## orthorhombic zinc germanium nitride (Pna2$_{1}$), (100) surface, thickness t = 8.2 Å
HSE06@PBE results
calculated E$_{g}$^dir: 2.400 eV
experiment: bulk ZnGeN2 (Pna21): band gap 3.2 eV

## yttrium niobate (P2/c), (001) surface, thickness t = 7.9 Å
GGA-PBEsol results
surface formation energy: 0.99 J/m^2

## Ga$_{3}$S$_{4}$Sb (I4/mmm)
GGA-PBE results
isotropic shear modulus μ (Hill approximation): 22.54 GPa
E$_{VRH}$: 60.14 GPa
elastic tensor component C$_{11}$: 102.2 GPa
elastic tensor component C$_{12}$: 44.63 GPa
elastic tensor component C$_{13}$: 39.89 GPa
elastic tensor component C$_{33}$: 92.19 GPa

## ordered InP$_{0.5}$Sb$_{0.5}$ (P3m1), (11$\bar{2}$0) surface, thickness t = 6.7 Å
HSE06+D3(BJ) results
electron affinity (EA): 4.11 eV

## tetragonal SrTiO3 (I4/mcm), (100) surface, 5.6 Å film
r2SCAN+D3(BJ)-ATM results
ionization potential: 5.70 eV
experiment: SrTiO3 (cubic perovskite, Pm-3m): ionisation energy 7.5 eV ((001) face, photoelectron spectroscopy)

## VGaO3 (R-3)
SevenNet-0 (machine-learned potential) results
isotropic shear modulus μ (Hill approximation): 46.30 GPa
E$_{VRH}$: 128.6 GPa
elastic tensor component C$_{11}$: 269.2 GPa
elastic tensor component C$_{12}$: 188.4 GPa
elastic tensor component C$_{13}$: 142.7 GPa
elastic tensor component C$_{33}$: 256.6 GPa

## scandium indium gallium oxide (Sc$_{2}$InGaO$_{6}$) (R3), neutral V$_{Sc}$ center (site 1 of 2), calculated in a cell of 40 atoms
GGA-PBEsol results
avg. 1NN radial relaxation around the defect (+ outward, − inward): 0.229 Å
largest host-atom relaxation distance: 0.364 Å

## Li$_{2}$ScAg$_{2}$ intermetallic (C2/m), (110) surface, thickness t = 10.4 Å
GGA-PBE results
E$_{vac}$ − E$_{F}$: 2.75 eV

## Ti$_{2}$CuAl intermetallic (Pmmm)
GGA-PBEsol results
cell parameter a: 2.880 Å
b-axis lattice constant: 3.872 Å
c: 5.279 Å

## niobium tungsten rhenium sulfide (NbWReS$_{6}$), two-dimensional (2D) nanosheet
HSE06@PBE results
calculated largest gap near E$_{F}$: 1.841 eV
calculated E$_{gap}$ (HOMO-LUMO): 1.841 eV

## tetragonal tin monoxide, two-dimensional (2D) nanosheet, 3 ML
PBE+D3(BJ) results
ionization potential: 4.29 eV
experiment: SnO (P4/nmm): ionisation energy 4.65 eV (film, p-type, measured in air, photoelectron spectroscopy in air)

## Al$_{3}$As$_{2}$P (P3m1), (11$\bar{2}$0) surface, thickness t = 8.0 Å
HSE results
ionization potential: 5.96 eV

## calcium cobalt arsenide (CaCo$_{2}$As$_{2}$) (I4/mmm), (101) surface, thickness t = 7.5 Å
LDA results
magnetization M: 0.00 μB per atom

## scandium vanadium boride (ScVB$_{2}$) (P2$_{1}$/m), (010) surface, thickness t = 7.6 Å
r2SCAN+rVV10 results
E$_{vac}$ − E$_{F}$: 3.63 eV

## cobalt(II) chloride (I$\bar{4}$2d), In$_{Co}$ center, 1 out of 10
GGA-PBE results
energy of substitution: -0.53 eV

## SrCa3F8 (Pm-3m), O substituting for F, 12.5% O
GGA-PBEsol results
net magnetic moment of the simulation cell (spin only): 1 Bohr magnetons
max. atomic spin moment m$_{s}$: 0.826 Bohr magnetons

## magnesium beryllium oxide (MgBe$_{3}$O$_{4}$) (Cm)
GGA-PBE results
atomic volume: 8.3 Å^3/atom

## potassium fluoride (Fm$\bar{3}$m)
PBE+D3(BJ) results
remark: doubtful: it includes the strain energy of another functional's geometry
formation enthalpy: -2.81 eV/atom
experiment: formation enthalpy -567.3 kJ/mol, or -2.94 eV/atom (298 K)

## HfZrCl8 (P-1)
HSE results
calculated band gap E$_{g}$: 4.90 eV

## Ag (Fm-3m), (001) surface, 18.2 Å film
rev-vdW-DF2 results
E$_{vac}$ − E$_{F}$: 4.55 eV
experiment: work function 4.64 eV (fcc, single crystal, (001) face)

## VTiTaC3 (I4mm), (110) surface, 4.3 Å film
GGA-PBEsol results
E$_{vac}$ − E$_{F}$: 3.71 eV

## Bi$_{3}$SbTe$_{6}$, neutral V$_{Te}$ center (site 5 of 6) in a sheet, pure-element reservoirs, 20-atom supercell
PET-MAD-S 1.6+D3(BJ) (machine-learned potential) results
formation energy E$_{f}$: 1.51 eV

## aluminum (I4/mmm)
GGA-PBEsol results
mass per unit volume: 2.763 g cm⁻³
average distance between Al and its 12 nearest neighbours: 2.841 Å
experiment: Al (cubic, Fm-3m): density 2.7 g/cm³ (293 K)

## dinickel silicide (Fm$\bar{3}$m), (110) surface, thickness t = 9.4 Å
r²SCAN results
remark: doubtful: it includes the strain energy of another functional's geometry
surface formation energy: 1.75 J/m^2

## CGeSi$_{2}$ (P3m1)
LDA results
electronic density of states near the Fermi level (within about 0.4 eV): 0.171 states/eV per atom

## aluminum indium gallium antimonide (Al$_{2}$InGa$_{3}$Sb$_{6}$) (P31m), (10$\bar{1}$0) surface, thickness t = 19.7 Å
GGA-PBEsol results
surface formation energy: 0.52 J/m^2

## ordered Si$_{0.5}$Ge$_{0.25}$Sn$_{0.25}$ (P3m1), (11$\bar{2}$0) surface, 8.1 Å film with H-terminated surfaces
LDA results
electron affinity (EA): 3.33 eV

## cadmium zinc sulfide (CdZn$_{2}$S$_{3}$) (R3), Li$_{Zn}$ center (site 2 of 2), 1 out of 8
GGA-PBE results
energy of substitution: 0.46 eV

## t-tellurium, (0001) surface, thickness t = 5.9 Å
GGA-PBE results
electron affinity (EA): 4.79 eV
experiment: Te (P3121): electron affinity 4.44 eV (298 K)

## orthorhombic NiGe (Pnma), Fe substituting for Ni, 25% Fe
LDA results
electronic density of states near the Fermi level (within about 0.4 eV): 0.393 states/eV per atom
degree of spin polarisation around E$_{F}$: -15.01 %
net magnetic moment of the simulation cell (spin only): 0.829 Bohr magnetons
max. atomic spin moment m$_{s}$: 1.010 Bohr magnetons

## zinc-blende cadmium selenide, (110) surface, thickness t = 10.9 Å
HSE results
ionization potential: 6.26 eV
experiment: CdSe (wurtzite, P63mc): ionisation energy 6.62 eV ((110) face, photothreshold)

## strontium aluminum tantalate (P4/mmm)
r²SCAN results
cell parameter a: 3.932 Å
c: 7.812 Å
mass per unit volume: 6.588 g cm⁻³
average nearest-neighbor distance ⟨d$_{NN}$⟩: 2.084 Å
average distance between Ta and its 6 nearest neighbours: 1.965 Å